Calculated properties

Compound  Symmetry  Case  lab value  Method  Result
AuCuSn2  P-3m1  (11-20) surface, 6.3 Å film  -  PBEsol  density of states within about 0.2 eV of the Fermi level 0.561 states/eV per atom
hexagonal BN  P-6m2, no. 187  isolated sheet, 1L  BN (P-6m2): optical gap 5.83 eV (film, 1 layer, UV-vis absorption)  rev-vdW-DF2  calculated band gap 4.38 eV
Si8C5Ge3  P-4  As substituting for Ge (site 1 of 2), 1 in 6  -  PBEsol  substitution energy -0.22 eV
rhombohedral NbK6SbSe8  R3, no. 146  -  -  PBEsol  mean electron effective mass 0.49 m_e